DFT results

When cubic Fe11Co2Pt3 (Pm-3m) is calculated with r²SCAN, the average volume per atom is 12.6 Å3/atom.
We ran HSE on chalcopyrite BeGeN2 and found that its theoretical smallest direct gap is 4.52 eV. Experiment gives BeGeN2 (Pmc21) a band gap of 4.9 eV (powder, diffuse reflectance).
We ran r²SCAN on monoclinic CaTi2VN4 (P2/c) and found that its formation energy per atom is -1.62 eV per atom.
When orthorhombic Mg2FeScMo2O8 (Pmma) is calculated with r²SCAN+U, the incompressibility is 164 GPa.
When a cubic PdBe(111) slab (P213) is calculated with r²SCAN, the γ_surf is 1.75 J/m2.
When hexagonal BiPO4 (P3121) is calculated with r²SCAN, the formation energy per atom is -2.08 eV per atom. When BiPO4 (monoclinic, P21/c) is measured, the formation enthalpy is -1173 kJ/mol.
When triclinic Cu2TiO4 (P-1) is calculated with r²SCAN, the formation energy per atom is -1.77 eV per atom.
When an orthorhombic LiTa3N4(201) slab (Pmma) is calculated with r²SCAN, the work function Φ is 3.23 eV.
When tetragonal Ti5CN4 (I4/m) is calculated with r²SCAN, the magnetic moment per atom is 0.00 μB per atom.
When LiFe(SO4)F (C2/m) is calculated with r²SCAN+U, the magnetic moment per atom is 0.00 μB per atom.
We ran r²SCAN+DMFT at 600 K with a fixed double counting on Ti4Mn2O (Fd-3m) (double counting: fixed, bands: r2scan, kelvin: 600) and found that its spectral weight on magnetic ions normalised to the total at the poorer edge of the DMFT energy gap, assigned 0 if there is no gap or a broad band sets it is 0.00 %.
When tetragonal Co2FeRuS5 (I-4) is calculated with r²SCAN+rVV10, the formation energy per atom is -0.51 eV per atom.
When orthorhombic PdGaS3 (Pnnm) is calculated with r²SCAN+rVV10, the average volume per atom is 21.9 Å3/atom.
When Pd8Be7 (Pm-3m) is calculated with r²SCAN, the magnetic moment per atom is 0.00 μB per atom.
We ran HSE on scheelite-type RbOsO4 and found that its theoretical E_gap is 1.80 eV.
When triclinic TiNb2O5 (P1) is calculated with r²SCAN+U (remark: the magnetic order is undecided), the maximum local magnetic moment is 0.61 μ_B, the magnetisation μ0M is 0.06 T and the lowest energy among non-FM spin configurations, referenced to FM is 0.0 meV per magnetic atom.
When trigonal ZrSi2O6 (P-31m) is calculated with r²SCAN, the incompressibility is 267 GPa.
We ran r²SCANh on α-gallium oxide and found that its theoretical smallest direct gap is 4.83 eV, its crystallographic density Dx is 6.52 g/cc and its signed distance to the hull of all other phases (positive above) is 18 meV per atom. In experiments on it, the smallest direct gap is 5.32 eV (corundum) and the density is 6.4666 g/cm³ (α, corundum).
When TiW7 (P4/mmm) is calculated with the RPA on formation and cohesion (on r²SCAN's orbitals) (remark: from hcp Ti), the RPA energy of formation ΔEf is -0.04 eV per atom.
We ran r²SCAN on rhombohedral Cr6Pt (R-3) and found that its formation energy per atom is -0.03 eV per atom.
When orthorhombic In2AlAsP2 (Cmc21) is calculated with r²SCAN+rVV10, the theoretical E_gap is 1.19 eV.
We ran r²SCAN+U+rVV10 on monoclinic Ga2SnVO4 (P21/m) and found that its theoretical E_gap is 0.00 eV.
When the (101) surface of NbSi (Cmcm) is calculated with r²SCAN, the work function Φ is 4.37 eV.
When monoclinic Mn2CrS3 (C2/c) is calculated with HSE, the theoretical E_gap is 1.85 eV.
We ran r²SCAN+U on monoclinic Mo3ReO12 (P21) (no spin) and found that its formation energy per atom is -1.88 eV per atom.
When orthorhombic Ag2TiSnO6 (Cmmm) is calculated with r²SCAN+rVV10, the crystallographic density Dx is 6.45 g/cc, the signed distance to the hull of all other phases (positive above) is 107 meV per atom, the cohesive energy is 4.75 eV per atom and the total density of states (TDOS) at EF is 0.06 per eV per atom.
When TiNb2Al (Fm-3m) is calculated with r²SCAN, the average volume per atom is 17.2 Å3/atom.
We ran r²SCAN on monoclinic Be8Ni8Cr14UO40 (P2/m) and found that its average volume per atom is 9.7 Å3/atom.
We ran r²SCAN on hexagonal Cr8Ga4CN3 (P63/mmc) and found that its incompressibility is 143 GPa.
We ran r²SCAN on orthorhombic Ir2SnGe (Pmmn) and found that its elastic shear modulus is 63 GPa and its Young's modulus is 169 GPa.
We ran r²SCAN+U on monoclinic MgFe4V2O12 (Cm) and found that its elastic shear modulus is 36 GPa and its Young's modulus is 99 GPa.
When the (0001) surface of Sb2TeSe2 (R3m) is calculated with r²SCAN+rVV10, the γ_surf is 0.18 J/m2.